DFT results

MnTi3C2As2 (P3m1, no. 156) / HSE / density of states within about 0.4 eV of the Fermi energy 0.313 states/eV per atom / spin polarisation near the Fermi level -25.99 % / maximum local spin moment 3.030 Bohr magnetons
Cr3Au5 (Cmmm) / r2SCAN+rVV10 (remark: not the ground state) / E_form 0.02 eV/atom
TiMnO4 (I-4m2), (100) surface, 3.7 Å film / GGA-PBEsol / surface energy 0.60 J m⁻²
Hf2N (P-3m1), (10-10) surface, 13.9 Å film / HSE / density of states within about 0.2 eV of the Fermi energy 0.644 states/eV per atom
CoPdCuSn (P3m1), (11-20) surface, 5.8 Å film / MACE-MPA-0 (machine-learned potential) / surface energy 0.26 J m⁻²
Pt7Pd2 (P-31m), (0001) surface, 6.8 Å film / PET-OMat-S (machine-learned potential) / surface energy 1.44 J m⁻²
V10Ge7 (P-31m, no. 162), Al-for-Ge substitution (6-fold site), 14.3% Al / r2SCAN+SOC / density of states within about 0.4 eV of the Fermi energy 0.699 states/eV per atom
InTeI (C2/m), S substituting for I, 1 in 12 / HSE06+D3(BJ) / calculated widest DOS gap near the Fermi level E_F 1.138 eV / calculated HOMO-LUMO energy gap ΔE_HL 0.751 eV / total spin magnetic moment of the cell 1 Bohr magnetons / maximum local spin moment 0.496 Bohr magnetons
SnGeIn4Se8 (R3m), neutral Sn-on-In antisite (6-fold site), 28-atom cell, from the pure elements / r2SCAN-L (remark: doubtful: it includes the strain energy of another functional's geometry) / energy of formation 0.72 eV
PbBrI (Pnma, no. 62), (100) slab, 8.7 Å film / r²SCAN / EA 3.05 eV
Ti2S3 (R-3, no. 148), P-for-S substitution, 1 in 18 / GFN1-xTB (tight binding) / density of states within about 0.4 eV of the Fermi energy 2.536 states/eV per atom
SrPdSi3 (I4mm, no. 107) / r²SCAN (remark: doubtful: the k-mesh, or the interpolation on it, may be too coarse) / unit cell dimension c 10.06 Å [measured: c = 10.029 Å (X-ray powder diffraction)]
Fe3As (Pm-3n, no. 223), neutral vacant Fe site, 32-atom cell, Fe-rich / N12 (remark: doubtful: it includes the strain energy of another functional's geometry) / energy of formation 1.35 eV
GaAl2PSb2 (P3m1), neutral P-on-Sb antisite (next to 3 Al and 1 Ga), 54-atom cell, from the pure elements / GGA-PBEsol (remark: doubtful: it includes the strain energy of another functional's geometry) / energy of formation -0.91 eV
NbPd2 (Fmmm) / HISS / mean atomic volume 15.7 Å3/atom
Cs2ThCl6 (Fm-3m, no. 225), (111) slab, 6.2 Å film / HSE / surface energy 0.04 J m⁻²
Y3Pd2Mg (P4/mmm, no. 123) / HSE / density of states within about 0.4 eV of the Fermi energy 0.573 states/eV per atom
Ta2Au (Fmmm, no. 69) / rev-vdW-DF2 (remark: doubtful: it includes the strain energy of another functional's geometry) / E_form -0.14 eV/atom
CaY3 (P-6m2, no. 187), (11-20) slab, 5.4 Å film / HISS / calculated energy gap 0.00 eV
RuPtAl2 (P4/mmm, no. 123), neutral antisite Pt on the Al sublattice, 32-atom cell / r²SCAN / mean outward displacement of first-shell atoms from the defect site 0.060 Å / maximum atomic displacement in the host lattice 0.073 Å
ScPdCuSn (F-43m, no. 216), (110) slab, 9.1 Å film / MVS / work function φ 4.25 eV
ScHfCuGa (F-43m), (110) surface, 6.9 Å film / r²SCAN / spin polarisation near the Fermi level 24.23 %
W2Ru2Cu3Ni (Fmmm) / GGA-PBEsol / mean atomic volume 12.8 Å3/atom
NiRh2O4 (I41/amd) / GGA-PBEsol / density of states within about 0.4 eV of the Fermi energy 0.605 states/eV per atom / spin polarisation near the Fermi level -65.15 % / maximum local spin moment 1.267 Bohr magnetons
HfTaS2Te2 (P3m1, no. 156), neutral vacant Hf site, 24-atom cell / r2SCAN+D3(BJ)-ATM / density of states within about 0.4 eV of the Fermi energy 0.498 states/eV per atom
Ga3P2As (P3m1, no. 156), In-for-Ga substitution (site 2 of 6), 1 in 24 / PBEsol+D3(BJ) / calculated widest DOS gap near the Fermi level E_F 0.858 eV / calculated HOMO-LUMO energy gap ΔE_HL 0.858 eV
Ag4Al3 (R3, no. 146), neutral antisite Al on the Ag sublattice (site 1 of 2), 28-atom cell, Ag-rich / MACE-MPA-0 (machine-learned potential) / energy of formation 0.24 eV
Sc4TaN5 (Immm, no. 71) / GGA-PBEsol / density of states within about 0.4 eV of the Fermi energy 0.193 states/eV per atom
NiTa2O6 (P42/mnm, no. 136), Zn-for-Ta substitution, 1 in 8 / r²SCAN / energy of substitution 9.33 eV
Sc2In3AlN6 (P31m, no. 157), Si-for-N substitution (next to 3 In and 1 Sc), 1 in 18 / MS2 / total spin magnetic moment of the cell 1 Bohr magnetons / maximum local spin moment 0.171 Bohr magnetons
Mg3HfTiMnN6 (C2, no. 5) / r²SCAN / average nearest-neighbor distance around Ti (CN = 6) 2.094 Å / average nearest-neighbor distance around Mn (CN = 6) 2.068 Å
CdSe (Fm-3m), Sn substituting for Se, 1 in 16 / TM (remark: doubtful: it includes the strain energy of another functional's geometry) / energy of substitution 2.77 eV